* SnGe in Cm, no. 8: DFT (r2SCAN) a 22.51 Å, b-axis length 4.320 Å, lattice parameter c 6.154 Å, ρ 5.514 g cm⁻³, mean nearest-neighbor separation 2.584 Å, β angle of the conventional unit cell 105.7 deg
* Hf2Zr2CN3 in P3m1, no. 156, Bi(Zr) defect (next to 6 N), sublattice concentration 1/8: DFT (r2SCAN) a 3.205 Å, lattice parameter c 11.07 Å, ⟨d⟩ from the doped site to its 6 NNs 2.454 Å, volume change per atom 2.233 %
* SrNiCu2Ga4 in R-3m, no. 166, Co(Ni) defect, sublattice concentration 1/4: DFT (r2SCAN) a 4.112 Å, lattice parameter c 28.05 Å, ⟨d⟩ from the doped site to its 8 NNs 2.515 Å, volume change per atom -0.117 %
* Y2Ir3GaSi4 in P-4m2, no. 115, Cd(Ga) defect, sublattice concentration 1/4: DFT (r2SCAN) a 4.108 Å, lattice parameter c 10.06 Å, ⟨d⟩ from the doped site to its 4 NNs 2.599 Å, volume change per atom 0.837 %
* YPt3Ni2 in P6/mmm, no. 191, Fe(Ni) defect, sublattice concentration 1/12: DFT (r2SCAN) a 5.289 Å, lattice parameter c 4.034 Å, ⟨d⟩ from the doped site to its 6 NNs 2.553 Å, volume change per atom 0.585 %
* EuFe4P12 in Im-3, no. 204, Cr(Fe) defect, sublattice concentration 1/8: DFT-PBEsol a 7.758 Å, ⟨d⟩ from the doped site to its 6 NNs 2.335 Å, volume change per atom 1.613 %
* Ba2Sc2O5 in C2/c, no. 15, N(O) defect (site 2 of 4), sublattice concentration 1/20: hybrid DFT (HSE06) a 9.492 Å, b-axis length 8.364 Å, lattice parameter c 8.089 Å, ⟨d⟩ from the doped site to its 2 NNs 2.178 Å, volume change per atom 0.802 %
* MgZn5O6 in P2, no. 3: DFT (r2SCAN) a 4.561 Å, b-axis length 4.558 Å, lattice parameter c 7.212 Å
* CoNi7Si2Ge2 in Pm, Fe substituting for Ni (next to 1 Co, 1 Ge, 7 Ni and 4 Si), 1 in 14: DFT (r2SCAN) a 5.024 Å, b-axis length 3.698 Å, lattice parameter c 7.133 Å, ⟨d⟩ from the doped site to its 13 NNs 2.529 Å, volume change per atom -0.335 %
* SrPtSi in P4/nmm, no. 129: DFT (r2SCAN) a 4.197 Å, lattice parameter c 8.512 Å, ρ 6.884 g cm⁻³, mean nearest-neighbor separation 2.725 Å, mean Pt–neighbor distance (4 nearest neighbors) 2.458 Å
* Al5P2AsSb2 in Cm: DFT (r2SCAN) a 7.091 Å, b-axis length 4.094 Å, lattice parameter c 16.96 Å
* Fe4GaAl3 in Pmmm, no. 47: DFT-PBEsol a 2.854 Å, b-axis length 4.020 Å, lattice parameter c 8.045 Å
* V6CoPd in Pm-3, no. 200: DFT (r2SCAN) a 4.707 Å
* TiCu8 in I4/mmm, Pt substituting for Cu (next to 10 Cu and 2 Ti), 1 in 24: DFT (r2SCAN) a 7.755 Å, lattice parameter c 3.650 Å, ⟨d⟩ from the doped site to its 12 NNs 2.617 Å, volume change per atom 1.261 %
* H2I3 in Fdd2, no. 43, S(I) defect (site 1 of 2), sublattice concentration 1/18: rVV10 a 2.954 Å, b-axis length 24.50 Å, lattice parameter c 16.90 Å, ⟨d⟩ from the doped site to its 2 NNs 2.584 Å, volume change per atom -4.317 %
* FePdNi2N in P4/mmm, no. 123, C(N) defect, sublattice concentration 1/6: DFT-PBEsol a 3.756 Å, lattice parameter c 3.792 Å, ⟨d⟩ from the doped site to its 6 NNs 1.881 Å, volume change per atom 0.205 %
* La2Ir4Sn3Sb in P-4m2, no. 115: DFT (r2SCAN) a 4.526 Å, lattice parameter c 10.70 Å
* TiCrN in P4/nmm, no. 129: DFT (r2SCAN) a 2.946 Å, lattice parameter c 7.106 Å
* Ca2IrPd3Sn4 in P-4m2, no. 115, Pb(Sn) defect (site 1 of 3), sublattice concentration 1/16: DFT (r2SCAN) a 4.409 Å, lattice parameter c 11.32 Å, ⟨d⟩ from the doped site to its 4 NNs 2.809 Å, volume change per atom 0.690 %
* HfRu2FeC in P2/m, no. 10: DFT (r2SCAN) a 3.834 Å, b-axis length 4.054 Å, lattice parameter c 4.054 Å
* cubic TiAl3, In(Ti) defect, sublattice concentration 1/8: DFT (r2SCAN) a 3.990 Å, ⟨d⟩ from the doped site to its 12 NNs 2.870 Å, volume change per atom 2.556 %
* Tl2HgBr4 in C2/m, no. 12: hybrid DFT (HSE06) a 15.05 Å, b-axis length 4.642 Å, lattice parameter c 8.506 Å, ρ 5.890 g cm⁻³, mean nearest-neighbor separation 2.880 Å, β angle of the conventional unit cell 118.2 deg
* Na3Fe3Se6HO23 in P1, no. 1: DFT-PBEsol a 8.203 Å, b-axis length 8.787 Å, lattice parameter c 9.165 Å
* Ba2WO3F4 in Cc, no. 9: hybrid DFT (HSE06) a 11.55 Å, b-axis length 9.481 Å, lattice parameter c 7.184 Å; vs measured: a = 11.51, b = 9.38, c = 7.19 Å (powder diffraction, on the paper's own axes)
* LaNi9In2 in P4/mbm, no. 127: DFT (r2SCAN) a 8.239 Å, lattice parameter c 4.869 Å, ρ 9.012 g cm⁻³, mean nearest-neighbor separation 2.499 Å, separation of the closest pair of atoms 2.371 Å; vs measured: a = 8.339, c = 4.877 Å (YNi9In2 type)
* NbRu3Al2 in P4/mmm: DFT (r2SCAN) a 3.072 Å, lattice parameter c 9.023 Å
* Zn2SnSe4 in P-42m, no. 111: hybrid DFT (HSE06) a 5.703 Å, lattice parameter c 5.561 Å, ρ 5.191 g cm⁻³, mean nearest-neighbor separation 2.490 Å, mean Se–neighbor distance (3 nearest neighbors) 2.503 Å
* In2CrAlO6 in R3, no. 146, Si(Al) defect, sublattice concentration 1/4: DFT (r2SCAN) a 5.206 Å, lattice parameter c 13.51 Å, ⟨d⟩ from the doped site to its 6 NNs 1.830 Å, volume change per atom -0.018 %
* BaNiSe2O8 in R-3, no. 148: DFT (r2SCAN) a 4.994 Å, lattice parameter c 22.60 Å
* AuAg2S2 in I4/mmm, no. 139: r2SCAN+D3(BJ) a 3.615 Å, lattice parameter c 15.40 Å
* AgNCO in P21/m: rev-vdW-DF2 a 3.906 Å, b-axis length 5.796 Å, lattice parameter c 5.781 Å; vs measured: a = 5.474, b = 6.378, c = 3.417 Å (neutron powder diffraction, on the paper's own axes)
* K2PtSb2 in Cmcm: DFT (r2SCAN) a 7.073 Å, b-axis length 14.38 Å, lattice parameter c 6.521 Å, ρ 5.176 g cm⁻³, mean nearest-neighbor separation 2.974 Å, separation of the closest pair of atoms 2.669 Å